Computed values

| crystal | space group | system | method | remark | result | experiment |
|---|---|---|---|---|---|---|
| PaMn2 | P63/mmc | - | DFT-r2SCAN | - | ratio of the second-greatest to the greatest of the three principal plasma energies 0.61; share of sunlight that a flat surface absorbs 36 %; transmittance of daylight through a film 10 nm thick 16 %; plasmonic quality −ε1/ε2 at 633 nm 0.22; reflectance at 633 nm 65 %; contrast of the reflectance between polarisations at 633 nm 3 points | - |
| Sr7LaV4O16 | P4mm | - | DFT-r2SCAN | - | energy of formation -3.10 eV per atom | - |
| orthorhombic BeGeP₂ (120) surface | Pna2₁, orthorhombic | - | DFT-r2SCAN | - | surface energy 0.97 J/m² | - |
| rhombohedral WTe₇O₂₄ | R-3, rhombohedral | - | DFT-r2SCAN | - | density 6.51 g/cm³; energy above competing phases 6 meV/atom; cohesive energy 3.97 eV/atom | - |
| La4AsS3 | I4/mmm | - | DFT-r2SCAN | - | energy of formation -2.30 eV per atom | - |
| Sr2CaP2 | Cmc21 | - | r2SCAN+rVV10 | - | density 3.10 g/cm³; energy above competing phases 23 meV/atom; cohesive energy 3.93 eV/atom | - |
| orthorhombic Nd₂Te₃ | Pnma, orthorhombic | - | r2SCAN+rVV10 | - | volume 32.5 Å³ per atom | volume 31.72 Å³/atom (153 K, diffraction) |
| monoclinic Li₂W₂O₇ | C2, monoclinic | - | r2SCANh | - | static permittivity 18.6 | Li2W2O7 (P-1): static permittivity 12.2 (polycrystal, 94.1% dense, microwave measurement at 9.8 GHz) |
| tetragonal LiTa₈Mo₄N₁₆ | P4/mmm, tetragonal | - | r2SCAN+rVV10 | - | ratio of the second-greatest to the greatest of the three principal plasma energies 1; share of sunlight that a flat surface absorbs 35 %; transmittance of daylight through a film 10 nm thick 32 %; plasmonic quality −ε1/ε2 at 633 nm 0.00; reflectance at 633 nm 70 %; contrast of the reflectance between polarisations at 633 nm 25 points | - |
| orthorhombic SnONH | Pnma, orthorhombic | - | HSE06+D3 | - | calculated least direct gap 2.64 eV; density 6.21 g/cm³; energy above competing phases 18 meV/atom | - |
| tetragonal IrZnIn₂ | P4₂/mnm, tetragonal | temperature: 600, bands: hse06, carriers: holes, doping: 19 | perturbation theory (r2SCAN) | - | electronic permittivity, as AMSET was given it 19.2 | - |
| triclinic KNa₅AlAs₃ | P-1, triclinic | - | DFT-r2SCAN | - | energy above competing phases 32 meV/atom | - |
| rhombohedral LaAlTiSnO₆ | R3, rhombohedral | - | r2SCANh | - | calculated least direct gap 2.72 eV; calculated band gap with spin-orbit coupling 2.55 eV; density 6.17 g/cm³; energy above competing phases 126 meV/atom | - |
| monoclinic Na₂CuZrO₄ | C2/m, monoclinic | - | r2SCAN+U | - | volume 11.6 Å³ per atom | - |
| monoclinic Y₄Cr₂TaSbO₁₄ | C2/m, monoclinic | - | a learned potential, Reuss's bound at 300 K, on a structure that the potential relaxed and DFT didn't | - | Reuss bulk modulus at 300 K by a learned potential 192.1 GPa | - |
| trigonal MgHfAgB₃ | P-3m1, trigonal | - | DFT-r2SCAN | - | bulk modulus 141 GPa | - |
| hexagonal PF₃ (21-31) surface | P6₃mc, hexagonal | - | r2SCAN+rVV10 | - | surface energy 0.10 J/m² | - |
| rhombohedral Na₆LaSb₃ | R-3m, rhombohedral | temperature: 900, bands: hse06, carriers: electrons, doping: 19 | phonons at Γ and the response to a field (r2SCAN) | - | static permittivity, as AMSET was given it 23.8; polar phonon's effective energy 18 meV | - |
| ε-MoO₃ | - | - | PBEsol, with the gap widened to HSE06's | - | electronic permittivity with the gap widened to HSE06's 4.8; static permittivity with the gap widened to HSE06's 15.0 | - |
| hexagonal TaWN₂ | P6₃/mmc, hexagonal | - | DFT-r2SCAN | - | shear modulus 266 GPa; Young's modulus 647 GPa | - |
| tetragonal InAlSb₂ | I-42d, tetragonal | - | r2SCAN+rVV10 | - | shear modulus 27 GPa; Young's modulus 69 GPa | - |
| trigonal TiNb₃Al₂₀ | P312, trigonal | - | DFT-r2SCAN | - | energy of formation -0.23 eV per atom | - |
| orthorhombic KVWO₆ | P2₁2₁2₁, orthorhombic | - | at 0 K, r2SCAN | - | largest clamped Pockels coefficient r 29.82 pm/V; largest clamped n³r over the permittivity along the field 6.53 pm/V; clamped n³r in the best direction 291.8 pm/V | - |
| monoclinic Li₂ScZrSb₈O₁₅N | C2, monoclinic | - | r2SCAN+rVV10 with the gap of HSE06, with independent particles | - | film's extinction coefficient k at 193 nm 1.17; film's refractive index n at 193 nm 2.14 | - |
| InGaAs2 | Pna21 | - | r2SCAN+rVV10 | - | net moment 0.00 μB per atom | - |
| rhombohedral ZnGa₆ | R-3, rhombohedral | - | DFT-r2SCAN | - | energy of formation 0.15 eV per atom | - |
| cubic Mg₂W₃O₈ | P2₁3, cubic | - | DFT-r2SCAN | - | bulk modulus 152 GPa | - |
| monoclinic Zr₅Al₂SiN | C2/m, monoclinic | - | DFT-PBEsol | - | density 5.82 g/cm³; energy above competing phases 47 meV/atom; states at Fermi level 0.59 per eV per atom | - |
| Ti3N2 | P-3m1 | - | DFT-r2SCAN | the magnetic order is undecided | largest atomic moment 0.17 μB; magnetisation 0.12 T; size of the spin polarisation at Fermi level 2 % | - |
| triclinic V₅O₆ | P-1, triclinic | - | r2SCAN+U | - | energy of formation -2.31 eV per atom | - |
| orthorhombic Ba₂GeAs₂P₂ | I2₁2₁2₁, orthorhombic | temperature: 600, bands: hse06, carriers: electrons, doping: 19 | strained cells' stresses (r2SCAN) | - | longitudinal modulus, as AMSET was given it 78 GPa | - |
| tetragonal Cu₂BeSiSe₄ | I-4, tetragonal | temperature: 300 | DFT-r2SCAN | - | lattice thermal conductivity along c at 300 K by the Boltzmann equation in r2SCAN 6.85 W/(m K) | - |